Computed values

With PET-OMAD-S (machine-learned potential), we obtain for xenotime YPO4 (I41/amd) a B_0 of 143 GPa. As measured, it has a bulk modulus of 149 GPa (zircon, 300 K, synchrotron powder XRD).

Calculations on ordered Ba₀.₅Sr₀.₅GeO₃ (Fm3̄m, no. 225) with rigid-ion Morse (force field) yield a B_0 of 194 GPa.

With r2SCAN meta-GGA, we obtain for In2Al3P5 (I-4m2) a B_0 of 82 GPa.

Calculations on TiZnGa (P-6m2) with HSEsol yield a B_0 of 132 GPa.

Calculations on Fe₂CoPt₆Ni₃ (C2/m, no. 12) with DFT (PBEsol) yield a B_0 of 245 GPa.

Calculations on CsRb3I8 (Cm) with DFT (PBEsol) yield a B_0 of 9 GPa.

Calculations on Zr₃W₂ (I4/mmm, no. 139) with PET-OMat-S (machine-learned potential) yield a B_0 of 112 GPa.

Calculations on CaCuNiP2 (I-4m2) with PET-OMat-S (machine-learned potential) yield a B_0 of 107 GPa.

With DFT-LDA, we obtain for MgPt6Zn (Fm-3m) a B_0 of 246 GPa.

Calculations on ScNbMn₂ (P4/mmm, no. 123) with DFT (PBEsol) yield a B_0 of 150 GPa.

With DFT (PBEsol), we obtain for Pb2SrS3 (Immm) a B_0 of 58 GPa.

With DFT (PBEsol), we obtain for TaWMoAs3 (R3) a B_0 of 201 GPa.

With PET-MAD-S 1.6 (machine-learned potential), we obtain for AlWN₃ (P2₁/m, no. 11) a B_0 of 62 GPa.

With PET-MAD-S 1.6+D3(BJ) (machine-learned potential), we obtain for ordered BeCdSe₁.₅S₀.₅ (Cm, no. 8) a B_0 of 65 GPa.

With DFT (PBEsol), we obtain for TaW4Nb (P-3m1) a B_0 of 279 GPa.

Calculations on Zr2HfTi3O2 (Imm2) with MACE-MPA-0 (machine-learned potential) yield a B_0 of 139 GPa.